HSEsol gives As4 In5 P1 in R3m, #160 a calculated Eg (direct) of 0.407 eV.
MACE-MPA-0 (machine-learned potential) gives Ge1 Sn1 Te2 in Cm, #8 (remark: without LO-TO splitting) a maximum zone-center phonon frequency (no LO-TO splitting) of 152 cm-1.
DFT-LDA gives Mo2 Se1 Te3 in P3m1, #156 a mh* (harmonic average over directions) of 1.381 m0.
PBE0@PBE gives Nb1 O4 Y1 in Cmmm, #65 (at 7.5 GPa) a calculated Eg (direct) of 5.213 eV. Experiment gives Nb1 O4 Y1 (C2/c) at ambient pressure a band gap of 4.4 eV (transmittance).
GGA-PBEsol gives AgAu2N in P4/mmm a D_calc of 11.28 g/cm3, a nearest-neighbor distance averaged over all atoms of 2.111 Å, a cell length a of 4.187 Å, a c-axis length of 4.331 Å and an Au-site bond length averaged over the 2 nearest neighbours of 2.093 Å.
r2SCAN meta-GGA gives Hf1 N2 V1 in P-6, #174 a density of states within about 0.4 eV of the Fermi energy of 0.402 states/eV per atom.
PET-MAD-S 1.6 (machine-learned potential) gives C4 Ta3 W1 in R-3m, #166 ([0001] axis strained uniaxially by +1%) a cell volume per atom of 11 Å³/atom.
PW91 predicts that Fe2 O6 Pb1 Sn1 in R3, #146 has a magnetization M of 0.0 Bohr magnetons per atom.
SCAN predicts that Ga1 In1 N4 Sc2 in Pmm2, #25 has an electron band mass of 0.42 m0.
GGA-PBEsol predicts that Al1 Ga2 In1 Sb4 in P1, #1 has a cell volume per atom of 30 Å³/atom.
GGA-PBE predicts that C4 Hf1 Si3 in P3m1, #156 (at 20 GPa) (remark: doubtful) has an electron band mass of 0.77 m0.
r²SCAN+D4 predicts that Ga2 In2 S1 Se3 in P3m1, #156 has a calculated Eg (direct) of 0.947 eV.
GGA-PBE gives wurtzite CuCl in P63mc (+1% uniaxial strain along [1-100]) a cell volume per atom of 20 Å³/atom. Experiment gives unstrained CuCl (P63mc) a volume of 21.25 Å³/atom (diffraction).
GGA-PBEsol gives N3 Nb1 Ta2 in P-62m, #189 ([0001] axis strained uniaxially by +1%) a cell length a of 5.176 Å, a c-axis length of 5.851 Å, a D_calc of 12.15 g/cm3, a nearest-neighbor distance averaged over all atoms of 2.075 Å, a shortest Ta nearest-neighbour distance of 2.031 Å and a d_max from Ta to its first coordination shell of 2.157 Å.
EDIP (force field) gives 39R-SiC (under biaxial strain of +3% in the (11-20) plane, other dimensions fixed) an E_strain of 31.97 meV atom⁻¹ and a mean biaxial stress (tension positive) of 15.88 GPa.
GGA-PBE gives In1 Mg1 Sn2 in Fm-3m, #225 (remark: doubtful) a density of states within about 0.2 eV of the Fermi energy of 0.516 states/eV per atom and a mean carrier speed at the Fermi energy of 8.577 10⁵ m/s.